At the HSE06 hybrid DFT level, Ca2BN2Br (R-3m) (on the lattice of Ca2BN2Cl) shows a calculated band gap of 4.20 eV.

According to HSE06 hybrid DFT, AlCuY (C2/m) has a calculated band gap of 0.00 eV.

At the HSE06 hybrid DFT level, ordered Ge0.5Si0.5O2 (I41md) (uniaxially strained by -2% along [110]) shows a calculated band gap of 5.39 eV.

At the DD-r2SCANH level, ClLaS (Pnma) shows a calculated band gap of 3.23 eV.

According to r2SCANh, ordered Zr0.75Ti0.25S2 (R-3m) (at 2 gigapascals) has a calculated band gap of 1.01 eV.

According to HISS, GaLi2Se4Tl (I-4) has a calculated band gap of 2.49 eV.

At the DFT-LDA level, AsK (Cmcm) shows a calculated band gap of 0.00 eV.

At the r2SCAN meta-GGA level, ordered InP0.2As0.8 (I-4m2) (under biaxial strain of +1.2% in the (001) plane) (remark: doubtful: the gap is so narrow that the bands may be crossed or inverted) shows a calculated band gap of 0.12 eV.

According to HSE06 hybrid DFT, GeLa3 (Pm-3m) (at the lattice parameters of La3Sn) has a calculated band gap of 0.00 eV.

According to HSE06 hybrid DFT, Ag2CdGeSe2Te2 (C2) (under biaxial strain of -1.5% in the (100) plane) has a calculated band gap of 0.75 eV.

According to MS-B86bl, AgSn2 (Fm-3m) (under biaxial strain of +0.8% in the (111) plane) has a calculated band gap of 0.00 eV.

At the HSE06 hybrid DFT level, AuCsF6 (R-3) shows a calculated band gap of 4.54 eV.

At the HISS level, SrCaAu2Ga2 (P-3m1) (+0.75% uniaxial strain along [1-100]) shows a calculated band gap of 0.00 eV.

According to r2SCAN meta-GGA, Ca2VO3 (Immm) (-1.6% uniaxial strain along [010]) has a calculated band gap of 2.19 eV.

At the HSE06 hybrid DFT level, AuCuSn (I4mm) shows a calculated band gap of 0.00 eV.

According to HSE06+D3(BJ), GePdS4 (P-1) has a calculated band gap of 1.01 eV.

According to r2SCAN meta-GGA, ordered SnSe0.75S0.25 (Cm) has a calculated band gap of 1.35 eV. Measurements on SnSe0.75S0.25 (alloy, Pnma) find a band gap of 0.94 eV (300 K).

According to HSE06 hybrid DFT, P2Pd2Y (P4/mmm) has a calculated band gap of 0.00 eV.

According to HSE06 hybrid DFT, Cu2HgSSeSnTe2 (P1) (remark: doubtful) has a calculated band gap of 0.50 eV.

According to HISS, PbGe (Pmma) (on the lattice of SnGe) has a calculated band gap of 0.00 eV.

At the B3LYP level, ordered Ba0.5Ca0.5Te (R3m) (at the lattice parameters of BaSrTe2) shows a calculated band gap of 2.92 eV.

According to MS-B86bl, Al6TaW (C2/m) has a calculated band gap of 0.00 eV.

According to r2SCAN meta-GGA, BiCuO8W2 (P1) (under biaxial strain of +0.5% in the (001) plane) (remark: doubtful: the k-points may have missed a band edge, or a crossing of bands) has a calculated band gap of 1.37 eV. When unstrained BiCuO8W2 (P1) is measured, the band gap is 1.8 eV (powder, UV-visible absorption).

According to DFT-LDA, LaSb4Sc4Y3 (I4mm) has a calculated band gap of 0.00 eV.

At the HSE06 hybrid DFT level, CoScZnZr (P4mm) shows a calculated band gap of 0.00 eV.

According to r2SCAN meta-GGA, ordered Mg0.5Zn0.5O (P4/mmm) (uniaxially strained by -3% along [110]) has a calculated band gap of 2.32 eV. Experiment gives Mg0.5Zn0.5O (alloy, P63mc) a band gap of 4.5 eV (film).

At the M06-SX level, PSi (R3m) (uniaxially strained by +1% along [1-100]) shows a calculated band gap of 0.72 eV. Measurements on unstrained PSi (Cmc21) find a band gap of 1.71 eV.

At the PBEsol0+SOC level, MgCd4O5 (I-4) (-1.5% uniaxial strain along [001]) shows a calculated band gap of 2.24 eV.

According to HSE06 hybrid DFT, SbZn2Zr (I-4m2) has a calculated band gap of 0.00 eV.

At the rev-vdW-DF2 level, BaSrZn (F-43m) shows a calculated band gap of 0.00 eV.

According to DFT-LDA, Zr2BS (P63/mmc) has a calculated band gap of 0.00 eV.

At the HISS level, HfMg2O6Ti (R3) shows a calculated band gap of 6.21 eV.